According to HSE03, Mo2Co5Rh (Amm2) (+1% biaxial strain in the (010) plane) has a DOS within ~0.2 eV of EF of 0.542 states/eV per atom, a spin polarization ratio near the Fermi energy of 28.63 % and a highest spin magnetic moment among all atomic sites of 1.729 Bohr magnetons.
According to MVS, orthorhombic Ag3Au5Al6 (Amm2) has a DOS within ~0.4 eV of EF of 0.202 states/eV per atom.
At the G0W0+BSE level, tetragonal Cs2SnCl3Br (I4mm) shows a n_BSE(589 nm) of 1.997.
At the MS1 level, MgZr4Co5 (P4/mmm) shows a spin polarization ratio near the Fermi energy of 27.44 %.
According to r²SCAN+D3(BJ), C2H6Cd (P21/c) (+2.25% shear strain between [010] and [100]) has a hole effective mass mh* harmonically averaged over directions of 1.374 m_0, a strain-induced change in total energy of 0.086 meV/atom and a σ_shear of 0.132 GPa.
At the r²SCAN+D3(BJ) level, orthorhombic LuVPO (Pmma) shows a magnetization M of 0.00 μB per atom.
At the PET-OMat-S (machine-learned potential) level, trigonal CoAg4Cu5 (P3m1) shows a frequency of the lowest Γ-point optical mode (negative values denote imaginary frequencies) of 24.67 cm^-1.
At the rev-vdW-DF2 level, monoclinic H2ZnF4 (C2/m) shows a conduction-band effective mass of 0.52 m_0.
According to AM05+SOC, hexagonal UPtSn (P-62m) has a DOS within ~0.2 eV of EF of 2.127 states/eV per atom, a highest spin magnetic moment among all atomic sites of 1.859 Bohr magnetons and a maximum absolute local orbital moment of 2.666 Bohr magnetons.
According to DFT (PBEsol), CsAu (Pm-3m) (at 2 GPa) (remark: doubtful) has an orientationally averaged electronic relative permittivity εr,∞ of 7.196 and an orientationally averaged refractive index in the long-wavelength limit of 2.683.
According to PET-OMat-S (machine-learned potential), orthorhombic NbZr2TiN2 (Amm2) (remark: without LO-TO splitting) has a highest optical phonon frequency at Γ of 543 cm^-1.
At the MACE-MPA-0 (machine-learned potential) level, tetragonal Ca3HfCrO7 (I4mm) shows a frequency of the lowest Γ-point optical mode (negative values denote imaginary frequencies) of -92.56 cm^-1.
At the DFT (PBEsol) level, monoclinic Sc2Fe2CoAl (C2/m) (+1% (100) biaxial strain) shows a DOS within ~0.2 eV of EF of 0.794 states/eV per atom, a spin polarization ratio near the Fermi energy of -11.87 %, a highest spin magnetic moment among all atomic sites of 1.631 Bohr magnetons, a strain-induced change in total energy of 1.521 meV/atom and an average in-plane normal stress (+ tensile, − compressive) of 1.737 GPa.
According to DFT (PBEsol), filled β-cristobalite-type CsTaN2 (Fd-3m) has a frequency of the lowest Γ-point optical mode (negative values denote imaginary frequencies) of -111.3 cm^-1, an orientationally averaged electronic relative permittivity εr,∞ of 6.450, an orientationally averaged refractive index in the long-wavelength limit of 2.540 and a Δn (ne − no) of 0.000.
According to rVV10, COSe (R3m) (+4.5% biaxial strain in the (10-10) plane) has a frequency of the lowest Γ-point optical mode (negative values denote imaginary frequencies) of 80.27 cm^-1.
According to DFT-LDA, AsF3 (P63/mmc) has a mean atomic volume of 10.0 Å³/atom.
At the vdW-DF2 level, orthorhombic Sn2C5Si (Pmm2) shows a DOS within ~0.2 eV of EF of 0.304 states/eV per atom.
According to MACE-MPA-0 (machine-learned potential), orthorhombic ordered Hg0.4Cd0.6Se0.8Te0.2 (Imm2) (-1% (100) biaxial strain) has a mean atomic volume of 31.5 Å³/atom.
According to BEEF-vdW, tetragonal Nb3As2 (P4/m) has a computed band-gap energy of 0.00 eV.
At the DFT-LDA level, monoclinic ZrSnS4 (C2/m) shows a DOS within ~0.2 eV of EF of 0.154 states/eV per atom.
At the DFT (PBEsol) level, cubic CrBiO3 (Pm-3m) (remark: not the ground state) shows a C44 of 66.66 GPa, a highest spin magnetic moment among all atomic sites of 2.286 Bohr magnetons, a Poisson's ratio νH in the Hill approximation of 0.315, a longitudinal wave velocity of the polycrystalline aggregate of 5.924 km s⁻¹, a transverse acoustic velocity vT in polycrystalline form of 3.079 km s⁻¹ and a θD from the mean sound velocity of 457.2 K. Experimentally, CrBiO3 (monoclinic distorted perovskite, C2/c) has an ordered moment of 2.55 μB (powder, for Cr, neutron diffraction).
At the DFT-LDA level, FeB-type ZrGe shows a mean atomic volume of 18.1 Å³/atom.
According to r2SCAN meta-GGA, cubic SnTe2 (Pa-3) has a mean atomic volume of 36.6 Å³/atom.
At the rVV10 level, rhombohedral Sb3S4 (R-3m) shows a ΔEf of -0.27 eV per atom.
According to r²SCAN+rVV10, orthorhombic ordered PbSnSe1.5Te0.5 (Amm2) has a computed smallest valence-to-conduction band gap at the same k-point of 0.754 eV.
At the r2SCAN meta-GGA level, TaNb3As2Bi2 (Cm) shows a Bi-site bond length averaged over the 6 nearest neighbours of 2.895 Å.
According to MACE-MPA-0 (machine-learned potential), monoclinic LuAsO4 (P21/c) has a ΔEf of -2.41 eV per atom.
At the PBEsol+DMFT level, cubic MoO2 (Pa-3) shows a largest long-lived d-shell local moment in the paramagnetic state of 1.518 Bohr magnetons, a largest equal-time local magnetic moment of any d shell of 2.102 Bohr magnetons and an effective mass enhancement of 3.892.
According to PET-OMat-S (machine-learned potential), Fe9Al2In (P-3m1) has a C44 of 47.05 GPa, a Poisson's ratio νH in the Hill approximation of 0.326, a longitudinal wave velocity of the polycrystalline aggregate of 5.327 km s⁻¹, a transverse acoustic velocity vT in polycrystalline form of 2.706 km s⁻¹ and a θD from the mean sound velocity of 386.3 K.
According to HSE06 hybrid DFT, orthorhombic Ag2SnS2Te (Cmc21) (+0.5% uniaxial strain parallel to [100]) has a computed smallest valence-to-conduction band gap at the same k-point of 1.211 eV, a strain-induced change in total energy of 0.074 meV/atom and an applied uniaxial stress (σ > 0 for tension) of 0.209 GPa.
According to r2SCAN meta-GGA, FeAuBi4 (P2/m) has a DOS within ~0.2 eV of EF of 0.500 states/eV per atom, a spin polarization ratio near the Fermi energy of -14.28 % and a highest spin magnetic moment among all atomic sites of 2.216 Bohr magnetons.
At the PBEsol+D3 level, triclinic PN2Cl5 (P1) shows a computed smallest valence-to-conduction band gap at the same k-point of 2.859 eV.